Calculated properties

DFT-PBEsol predicts that the (010) face of ordered Mg<sub>0.2</sub>Cd<sub>0.2</sub>Zn<sub>0.6</sub>Te (Cm) (d<sub>slab</sub> = 6.6 Å) has an electron affinity χ of 3.7 eV. DFT-r2SCAN gives the (100) surface of CsNa2TaS4 (I-42m) (14.4 Å film) an electron affinity χ of 3.5 eV. r2SCAN+rVV10 gives the (110) surface of Cs2CrF6 (Fm-3m) (12.6 Å film) an electron affinity χ of 6.1 eV. HSE06+D3 gives a freestanding sheet of I<sub>2</sub>NbSeTe (C2/m) (1-layer) an electron affinity χ of 3.5 eV. DFT-r2SCAN gives the (100) face of AsF<sub>5</sub>Fr<sub>2</sub>O (I4mm) (d<sub>slab</sub> = 6.4 Å) an electron affinity χ of 1.8 eV. HSE06+D3 gives a sheet of LiInI4O12 (P-1) (1 layer) an electron affinity χ of 3.1 eV. DFT-PBEsol predicts that the (010) surface of Pb3Sn2S2Te3 (Cm) (4.4 Å film) has an electron affinity χ of 3.5 eV. HSE12 gives a freestanding sheet of BiISe (P2<sub>1</sub>/m) (3 layers thick) an electron affinity χ of 4.5 eV. In the lab, BiISe (Pnma) shows an electron affinity of 4.1 eV (film, UPS ionisation energy minus the measured optical gap). DFT-r2SCAN gives the (110) face of Bi<sub>3</sub>CuO<sub>6</sub> (P2/m) (d<sub>slab</sub> = 9.5 Å) an electron affinity χ of 5.0 eV. DFT-r2SCAN gives the (001) surface of SnO2 (Fd-3m) (6.7 Å film) an electron affinity χ of 4.9 eV. Experimentally, SnO2 (P42/mnm) has an electron affinity of 4.5 eV. HSEsol predicts that the (100) surface of YSeF (P4/nmm) (11.5 Å film) has an electron affinity χ of 3.5 eV. r2SCAN+D3(BJ) predicts that a sheet of Sn4GeSe10 (C2/m) (1 layer) has an electron affinity χ of 5.4 eV. SG4 predicts that the (11-20) face of Cd<sub>2</sub>MgSTe<sub>2</sub> (P3m1) (d<sub>slab</sub> = 8.8 Å) has an electron affinity χ of 3.8 eV. DFT (LDA) predicts that the (110) face of Mg<sub>2</sub>N<sub>2</sub>Zn (I4/mmm) (d<sub>slab</sub> = 11.1 Å) (remark: doubtful: the cell isn't fully relaxed) has an electron affinity χ of 3.7 eV. DFT (LDA) gives the (110) surface of HfO2 (Pca21) (7.2 Å film) an electron affinity χ of 2.1 eV. As measured, HfO2 (phase not stated) has an electron affinity of 2.5 eV. HISS predicts that the (11-20) face of ordered Cd<sub>0.25</sub>Hg<sub>0.75</sub>Te (R3m) (d<sub>slab</sub> = 6.9 Å) has an electron affinity χ of 3.8 eV. DFT-PBEsol predicts that the (010) face of Li<sub>3</sub>O<sub>4</sub>Sb (P2/c) (d<sub>slab</sub> = 12.2 Å) has an electron affinity χ of 4.5 eV. DFT-r2SCAN gives the (100) face of ordered HgSe<sub>0.4</sub>Te<sub>0.6</sub> (I-4m2) (d<sub>slab</sub> = 4.5 Å) an electron affinity χ of 4.0 eV. HSE06+D3(BJ) predicts that a freestanding sheet of ErISe (Pmmn) (2 layers thick) (remark: not the ground state) has an electron affinity χ of 3.9 eV. DFT-r2SCAN predicts that the (010) face of Ag<sub>2</sub>Cr<sub>2</sub>S<sub>6</sub>Sb (C2/m) (d<sub>slab</sub> = 10.7 Å) has an electron affinity χ of 4.6 eV. SOGGA predicts that the (10-10) surface of SrThCl6 (R-3) (7.8 Å film) has an electron affinity χ of 3.6 eV. DFT-PBEsol gives the (010) face of ordered Mg<sub>0.2</sub>Cd<sub>0.6</sub>Hg<sub>0.2</sub>Te (Cm) (d<sub>slab</sub> = 4.6 Å) an electron affinity χ of 3.4 eV. r2SCAN+D3(BJ) predicts that the (100) face of AlGa<sub>2</sub>NP<sub>2</sub> (I-4m2) (d<sub>slab</sub> = 3.6 Å) has an electron affinity χ of 3.9 eV. DFT-PBEsol predicts that the (010) face of AlAs<sub>3</sub>BGa (Cm) (d<sub>slab</sub> = 9.4 Å) has an electron affinity χ of 4.4 eV. PBEsol+U predicts that a freestanding sheet of Br<sub>2</sub>CoO<sub>3</sub>Sb<sub>2</sub> (remark: not the ground state) has an electron affinity χ of 3.7 eV. DFT-PBEsol gives a freestanding sheet of Cu<sub>2</sub>S<sub>3</sub>Zr an electron affinity χ of 4.7 eV. DFT-PBEsol gives a (001)-oriented film of ordered Sc<sub>0.5</sub>Al<sub>0.5</sub>N (around 8 Å thick, {100} surface in the parent cubic setting, substitutional Ga on the outermost Sc sites) an electron affinity χ of 4.3 eV. DFT-r2SCAN predicts that the (010) face of AsB<sub>3</sub>NP (Cm) (d<sub>slab</sub> = 5.9 Å) has an electron affinity χ of 4.2 eV. DFT-r2SCAN gives the (001) surface of Ge3Si2 (I41/amd) (20.9 Å film, hydrogen-capped) an electron affinity χ of 3.8 eV. DFT-r2SCAN predicts that the (11-20) face of AcO<sub>6</sub>ScTe (P312) (d<sub>slab</sub> = 8.0 Å) has an electron affinity χ of 4.1 eV. HISS predicts that the (10-10) face of BiK<sub>2</sub>Na (P6<sub>3</sub>/mmc) (d<sub>slab</sub> = 9.8 Å) has an electron affinity χ of 2.3 eV. vdW-DF3-opt1 predicts that a sheet of GeSbSe (C2/m) (1 layer) has an electron affinity χ of 4.4 eV.